According to r²SCAN+rVV10, LaO(O2) (Cmcm) has a bulk modulus B of 105 GPa. According to r2SCAN, 1T-TiTe2 (P-3m1) has a ΔE_f of -0.83 eV per atom. In the lab, it shows a formation enthalpy of -50.9 kcal/mol. According to PBEsol, hexagonal NbB2 has a resistivity of a square wire of width 8 nm at 300 K of 15.9 uOhm cm. According to Meep, on r²SCAN with the gap of HSE06, Al3Ti4Ta2NbO20 (Cm) has a wire-grid PER at 193 nm of 51.1 dB and a WGP transmission T (λ = 193 nm) of 28 %. At the r2SCAN level, Cu4MgNiGa2S8 (I-4m2) shows a ΔE_f of -0.67 eV per atom. According to r²SCAN+rVV10, the Cs2SnCl4(100) surface (I4/mmm) has a γ_surf of 0.14 J/m^2. At the r²SCAN+U level, mullite-type BiMn2O5 shows a bulk modulus B of 145 GPa. Measurements on it find a bulk modulus of 138 GPa (synchrotron powder XRD in diamond anvil cell). According to r²SCAN+U, V3MoO6 (R3) has a mass density of 5.40 g/cm3 and an E_compound − E_competing phases of 14 meV atom⁻¹. According to r2SCAN, the CaZrSb(001) surface (P4/nmm) has an electron work function of 2.29 eV. According to r²SCAN+U, Ca2CoVO6 (P21/c) has a high-frequency dielectric constant of 7.89, a lowest optic-mode frequency ω_opt,min of 123 1/cm, a highest zone-centre vibrational frequency including the LO shift of 800 1/cm, a greatest of the three principal refractive indices of 2.82 and a largest principal Born effective charge of V of 9.06 e. According to PBEsol, NaCa2Ga2N2F (I4/mmm) has a resistivity of a square wire of width 8 nm at 300 K of 21.7 uOhm cm. According to r²SCAN+rVV10, LiMgIrSn (F-43m) has a volume per atom of 16.0 A^3/atom. According to r²SCAN+D4, Mo2Si3As3SeS3 (P-6) has a mass density of 4.34 g/cm3 and an E_compound − E_competing phases of 35 meV atom⁻¹. At the r²SCAN+rVV10 level, Ag3PSe4 (P21212) shows a mass density of 5.67 g/cm3, an E_compound − E_competing phases of 40 meV atom⁻¹ and an E_coh of 3.09 eV per atom. According to r2SCAN, B9C2N9 (R3m) has a volume per atom of 5.9 A^3/atom. At the r2SCAN level, Ta12C7N (P1) shows a magnetic moment of 0.00 Bohr magnetons per atom.